DFT results

barite-type TlO4Cl | GGA-PBEsol | volume 16.7 Å³/atom; vs measured: volume 17.02 Å³/atom (diffraction)
1T-vanadium dibromide, 2D form, 1 layer | r2SCAN+D3(BJ) (remark: not the ground state) | ionization energy 5.25 eV
orthorhombic TiNbNi (Ima2) | PET-OMat-S (machine-learned potential) | bulk modulus 156 GPa
orthorhombic Al2SSe2 (Imm2) | r2SCAN meta-GGA | hole mass (harmonic mean over directions) 1.251 m_e
HgC4N2H4Br2 (C2/m), (100) surface, 17.9 Å film | MS2 | electron affinity 3.64 eV
monoclinic Sr3CaPt2Cu2Al8 (Cm) | GGA-PBEsol | volume 20.8 Å³/atom
CsInBr2 (C2/c), (001) surface, 16.7 Å film | HSE06 hybrid DFT | theoretical smallest direct gap 2.961 eV
Pt7Pd (Fm-3m), Al substituting for Pt (next to 12 Pt), 1 in 28 | HSE06 hybrid DFT | substitution energy -3.71 eV
hexagonal Mg3La3Ir2Au (P-62m), (10-10) slab, 6.5 Å film | r2SCAN meta-GGA | density of states within about 0.2 eV of the Fermi level 0.630 states/eV per atom
monoclinic CdAt3 (C2) | HSE06 hybrid DFT | theoretical widest gap near the Fermi level 2.328 eV | theoretical gap between filled and empty levels 2.328 eV
rhombohedral Au4CuInSn6 (R3), neutral Sn monovacancy (V_Sn) (site 1 of 2), 24-atom cell, from the pure elements | HSE06 hybrid DFT (remark: doubtful: it includes the strain energy of another functional's geometry) | formation energy 0.13 eV
triclinic Li2AgMnCl6 (P1), neutral Ag-on-Li antisite (Ag_Li) (site 2 of 2), 30-atom cell | GGA-PBEsol | theoretical widest gap near the Fermi level 0.453 eV | theoretical gap between filled and empty levels 0.000 eV
tetragonal Pd2AuIn (P4/mmm), neutral H interstitial defect (H_i), 32-atom cell | GGA-PBEsol | density of states within about 0.4 eV of the Fermi level 0.194 states/eV per atom
tetragonal CoNi2Cu2Al5 (P4mm), (110) slab, 8.2 Å film | DFT-LDA | work function 4.72 eV
monoclinic Y2OBr2 (C2/m), 2D form, 1 layer | DFT-LDA | ionization energy 4.46 eV
V2Ru2Ga (Cmcm), (001) surface, 8.3 Å film | GGA-PBEsol | density of states within about 0.2 eV of the Fermi level 0.891 states/eV per atom